Simulation summary

triclinic ordered In₀.₅Ga₁.₅O₃ in P1̄ by r2SCAN -> V/N 11.4 Å^3/atom
cubic TiTa₃Fe₄Sb₄ in P4̄3m by r2SCAN -> V/N 17.2 Å^3/atom
Y2InAs2 in P4/nmm by r2SCAN -> V/N 24.6 Å^3/atom
cubic Zr₃NbN in Pm3̄m by r2SCAN -> V/N 18.2 Å^3/atom
Ca3Ta4O12 in R32 by r2SCAN -> V/N 12.7 Å^3/atom
ε-tantalum nitride in P6̄2m by r2SCAN -> V/N 11.4 Å^3/atom; vs experiment: volume 11.34 Å³/atom (diffraction)
tetragonal double perovskite barium yttrium tantalate by r2SCAN -> V/N 15.1 Å^3/atom
cubic YGa₃ in Pm3̄m by r2SCAN -> V/N 19.1 Å^3/atom